DFT results

Compound & Space group & System & Functional & Remark & Result & experimental value \\
\hline
trigonal Ta$_3$ZrW$_2$C$_3$ & P3m1 & - & HSE06 & - & E$_{form}$ -0.52 eV/atom & - \\
WC2 & R-3m & - & PBEsol & - & Debye characteristic temperature from elastic data 446.5 K & - \\
trigonal HfSnS$_2$Se$_2$ & P$\bar{3}$m1 & - & r2SCAN+D3(BJ) & - & harmonic average of the effective mass of holes over crystal directions 0.353 m₀ & - \\
orthorhombic AuGe$_4$ & Ccce & under biaxial strain of +2.4% in the (010) plane & r2SCAN & - & computed band gap E$_g$ 0.00 eV & - \\
orthorhombic Hf$_3$Ti$_2$In$_3$ & Immm & - & MACE-MPA-0 (machine-learned potential) & - & E$_{form}$ -0.13 eV/atom & - \\
rhombohedral Sc$_4$IrNi$_2$Zn & R$\bar{3}$m & - & r2SCAN & - & volume 16.7 Å3/atom & - \\
trigonal NbMn$_8$Ni$_3$ & P3m1 & - & PBEsol & - & volume 11.2 Å3/atom & - \\
CaAuBi & P63mc & +3% biaxial strain in the (0001) plane & PBEsol & - & volume 26.4 Å3/atom & unstrained CaAuBi (F-43m): volume 26.80 Å³/atom (diffraction) \\
hexagonal Ti$_4$AuAsP$_2$ & P$\bar{6}$m2 & - & LDA & - & mean density of states in a window of roughly ±0.2 eV centred on E$_F$ 0.839 states/eV per atom & - \\
rhombohedral TiVCN & R3m & - & LAK & - & mean density of states in a window of roughly ±0.2 eV centred on E$_F$ 0.411 states/eV per atom; Fermi velocity averaged over the Fermi surface 4.356 10⁵ m/s & - \\
orthorhombic Sn$_5$C$_4$O & Immm & - & PBEsol & - & lowest zone-center optical phonon frequency (negative if imaginary) -102.3 cm⁻¹ & - \\
Na2BeGeP2 & P3m1 & - & LDA & - & c$_{13}$ 15.00 GPa; c$_{33}$ 68.14 GPa; c$_{44}$ 9.04 GPa; median energy of optical transitions 3.520 eV; ν (Hill average) 0.280 & - \\
tetragonal PbB$_2$S$_4$ & I422 & keeping the PbB$_2$Se$_4$ lattice & r2SCAN & - & harmonic average of the effective mass of holes over crystal directions 0.562 m₀ & - \\
Mg2SeS & Pmc21 & - & AM05 & doubtful & harmonic average of the effective mass of holes over crystal directions 0.684 m₀ & - \\
tetragonal Co$_4$Pt$_5$Zn & P4/mmm & - & rMS-RPBEl & - & net magnetic moment μ 0.93 Bohr magnetons per atom & - \\
trigonal Ga$_2$Al$_4$AsBi$_5$ & P3m1 & - & PBEsol & - & bulk modulus B$_0$ 46 GPa & - \\
tetragonal VAg$_8$ & I4/mmm & - & PET-OMat-S (machine-learned potential) & - & lowest zone-center optical phonon frequency (negative if imaginary) 81.31 cm⁻¹ & - \\
cubic LaAg$_5$ & F$\bar{4}$3m & - & BEEF-vdW & - & computed band gap E$_g$ 0.00 eV & - \\
rhombohedral Pt$_4$GeTe$_5$ & R$\bar{3}$m & - & r2SCAN & - & bulk modulus B$_0$ 105 GPa & - \\
monoclinic BaSrCuAsO & Pm & Pm chemical order, 57% hetero-pairs & HSE06 & - & volume 23.0 Å3/atom & - \\
tetragonal TiRhAgAl & I$\bar{4}$m2 & keeping the TiCoAgAl lattice & PBEsol & - & computed band gap E$_g$ 0.00 eV & - \\
orthorhombic NiSi (nickel monosilicide) & Pmmn & shear strain of +2.25% between the [001] and [010] directions & HSE06 & - & computed band gap E$_g$ 0.00 eV & unstrained NiSi (Pnma): band gap 0 eV (metallic, no gap) \\
orthorhombic AgMnTiS$_4$ & Imma & under biaxial strain of -3% in the (001) plane & r2SCAN & - & net magnetic moment μ 0.00 Bohr magnetons per atom & - \\
tetragonal Pt$_5$CuP & P4/mmm & - & MS1 & - & E$_{form}$ -0.24 eV/atom & - \\